r2SCAN predicts that Nb3MoWAl [Cm] has a density of 9.579 g/cc, an average nearest-neighbor distance of 2.740 angstrom, an a of 9.931 angstrom, a cell length b of 3.264 angstrom, a c-axis lattice parameter of 6.583 angstrom and a conventional unit cell angle β of 108.0 °.
r2SCAN predicts that the (001) surface of NbO2 [P21/c] (5.1 Å film) has a calculated min. direct gap of 0.985 eV.
HSE03 predicts that AgInSeSO8 [Cm] (remark: doubtful: it includes the strain energy of another functional's geometry) has an energy relative to the composition-weighted average of AgInSe2O8 and AgInS2O8 in their C2/m forms of 4.125 meV/atom.
In the lab, CaO (Fm-3m) shows a volume of 13.97 Å³/atom (293 K, diffraction). AFQMC predicts that rock-salt CaO [Fm-3m] has an average volume per atom of 14 A^3/atom.
PBEsol predicts that the SrCo2GeP (100) surface [I4mm] (3.8 Å thick film) has a surface energy of 1.5 J m-2.
PBEsol+D3(BJ) predicts that the Cd3Hg2SeTe4 (11-20) surface [R3m] (6.8 Å thick film) has an ionization energy of 5.2 eV.
PBEsol predicts that a thin film exposing the (110) face of HfTiNbSn (thickness of about 12 Å, with substitution of the outermost Sn by Pb) has a N(E) within ~0.2 eV of E_F of 1.001 states/eV per atom.
PBEsol predicts that a thin film exposing the (100) face of SrCu2As2 (film thickness ~11 Å, plane indexed on the ordered lattice, Pd replacing the outermost Cu atoms) has a N(E) within ~0.2 eV of E_F of 0.421 states/eV per atom.
r2SCAN predicts that W substituting for Pt in PtCoO2 [R-3m] (1 in 7) (remark: doubtful: differences from other cells or methods may come from unequal k-meshes, smearings or other settings) has a maximum local spin moment of 0.718 Bohr magnetons.
PBEsol gives the (100) surface of KAg2SbSe4 [I-42m] (7.0 Å film) an E_vac − E_CBM of 4.1 eV.
SevenNet-0 (machine-learned potential) predicts that a neutral W vacancy (site 2 of 2) in WIr2Co [Amm2] (32-atom cell, from the pure elements) has a formation energy E_f of 2.8 eV.
HSE06+BSE predicts that the Al2CS (110) surface [I-42d] (5.3 Å thick film) has a binding energy of the first direct exciton of 0.867 eV and a first bright exciton energy E_X of 0.867 eV.
HSE06 gives In substituting for Ga in AgZn2GaSe4 [Pm] (1 in 4) a calculated maximum gap around the Fermi energy of 0.550 eV and a calculated highest occupied to lowest unoccupied eigenvalue gap of 0.550 eV.
mBEEF predicts that a thin film exposing the (100) face of Nb2In5 (thickness of about 10 Å, with substitution of the outermost In by Al) has a N(E) within ~0.2 eV of E_F of 0.701 states/eV per atom.
r2SCAN predicts that the Ti3CrRu4 (110) surface [P4/mmm] (6.4 Å thick film) has a surface energy of 2.7 J m-2.
r2SCAN predicts that the RhAuCuZn (110) surface [F-43m] (8.5 Å thick film) has a surface energy of 1.5 J m-2.
LDA predicts that As_Te (next to 6 Li and 3 Na) in NaLiTe [P-62m] (1 out of 9) (remark: doubtful) has a cell spin magnetic moment of 0.194 Bohr magnetons and a maximum local spin moment of 0.035 Bohr magnetons.
PBEsol gives V_Zn⁰ (site 1 of 2) in Cd3Zn2SeTe4 [R3m] (40-atom cell, chemical potentials of the pure elements) (remark: doubtful) a formation energy E_f of 2.1 eV.
HSE06+D3(BJ) predicts that a neutral Se vacancy (6-fold site) in Sb3Se4 [R-3m] (49-atom cell) has a N(E) within ~0.4 eV of E_F of 0.205 states/eV per atom.
GAM predicts that GaPb7S4Te4 [P1] (middle one of the dopant pairs) has a calculated maximum gap around the Fermi energy of 0.639 eV and a calculated highest occupied to lowest unoccupied eigenvalue gap of 0.639 eV.
r2SCAN gives CoRhAs2P2 [Pc] a formation energy from the elements of -0.5 eV/atom.
LDA gives O_i⁰ in TiAl7 [Fm-3m] (32 atoms per supercell) a N(E) within ~0.4 eV of E_F of 0.551 states/eV per atom.
PBE0-1/3 gives Cd_Ga (4-fold site) in Ca2Ga2O5 [Ima2] (12.5% Cd-doped) a maximum local spin moment of 0.222 Bohr magnetons.
Experimentally, undoped BaHgSnS4 (Ama2) has a band gap of 2.77 eV (powder). HSE06 predicts that Nb_Sn in BaHgSnS4 [Ama2] (1 out of 4) has a calculated maximum gap around the Fermi energy of 1.145 eV, a calculated highest occupied to lowest unoccupied eigenvalue gap of 0.925 eV, a cell spin magnetic moment of 1 Bohr magnetons and a maximum local spin moment of 0.546 Bohr magnetons.